DFT results

cubic MnZn intermetallic (Pm-3m), (110) surface plane, 8.5-Å-thick slab; WC (remark: not the ground state); net magnetization 1.6 μ_B/atom
L12 Pt3V; PBE; net magnetization 0.3 μ_B/atom; vs measured: saturation moment per atom = 0.025 μB (4.2 K, high-field magnetization to 150 kOe)